| crystal | space group | system | experimental value | theory | result |
|---|---|---|---|---|---|
| CoAu5 | P4/mmm | ε_biax = +1.5% in the (001) plane, all other strains zero | - | GGA-PBEsol | electronic density of states near the Fermi level (within about 0.2 eV) 0.740 states/eV per atom; spin polarisation near the Fermi level -64.07 %; maximum spin magnetic moment on a single atom 1.812 Bohr magnetons; magnetocrystalline anisotropy energy density (positive for an easy axis) 0.350 MJ/m³; orbital magnetic moment of the most magnetic element 0.065 Bohr magnetons; ΔE vs. the undeformed cell 8.049 meV per atom |
| C14H10N4O4 | P-1 | at 0.5 GPa | C14H10N4O4 (P-1) at ambient pressure: volume = 10.53 Å³/atom (298 K, diffraction) | r2SCAN+D3(BJ) | cell volume per atom 9.7 Å³ per atom |